CoNiSi2 (cobalt nickel silicide) (space group Pmc21, No. 26)
functional: PBE
lattice constant a: 3.128 Å
b-axis lattice constant: 5.829 Å
c-axis lattice parameter: 5.246 Å
ρ: 6.035 g cm⁻³
average nearest-neighbor distance ⟨dNN⟩: 2.279 Å
separation of the closest pair of atoms: 2.262 Å

TaNbSe3 (tantalum niobium selenide) (space group P21/m, No. 11)
functional: PBE
density of electronic states g(E) within roughly 0.2 eV on either side of the Fermi level: 0.446 states/eV per atom

wurtzite CuCl (space group P63mc), (10-10) surface, 9.7 Å film
functional: PBE
electron affinity (EA): 4.12 eV

MoPO5 (space group P4/n, No. 85), neutral molybdenum vacancy (V_Mo), 28-atom cell
functional: r2SCAN
remark: doubtful
maximum atom-resolved spin moment: 1.520 μ_B

RuPt3 (space group Imm2)
functional: r2SCAN
remark: doubtful: it includes the strain energy of another functional's geometry
formation energy: 0.11 eV per atom

In4AlP4Sb (space group I-4)
functional: PBEsol
directionally averaged hole effective mass (harmonic mean): 0.150 mₑ
polycrystalline shear modulus in the Voigt-Reuss-Hill approximation: 31.94 GPa
Young's modulus E in the Hill approximation: 82.39 GPa
elastic stiffness coefficient c11: 101.2 GPa
elastic stiffness coefficient c12: 43.46 GPa

Bi2Te3 (bismuth telluride) (space group R-3m, No. 166), two-dimensional (2D) nanosheet, 3 layers
functional: LDA
calculated electronic band gap: 0.39 eV
measured: Bi2Te3 (R-3m): band gap 0.1 eV (film, 2 layers, Scanning tunnelling spectroscopy)

ordered Si0.5Ge0.25Sn0.25 (space group R3m, No. 160), gallium substituting for tin (Ga_Sn), 1 in 7
functional: AM05
remark: doubtful: it includes the strain energy of another functional's geometry
ΔE_sub: -0.16 eV

Hf3Ru3BiAs2 (hafnium ruthenium bismuth arsenide) (space group P3, No. 143)
functional: PBEsol
density of electronic states g(E) within roughly 0.4 eV on either side of the Fermi level: 0.508 states/eV per atom

NiAs-type CrSb, (11-20) face, 8.0 Å film
functional: revPBE
net magnetic moment μ: 1.52 μB per atom

Si2CGe (space group I-42d, No. 122), (110) face, 5.3 Å film
functional: r2SCAN
electron work function: 4.88 eV

Cd4ZnHgTe6 (cadmium zinc mercury telluride) (space group Pm, No. 6)
functional: HSE06+D3(BJ)
remark: doubtful: it includes the strain energy of another functional's geometry
energy of mixing ΔE_mix (reference states: Cd2HgTe3 and Cd2ZnTe3, both in space group Pm): 1.707 meV/atom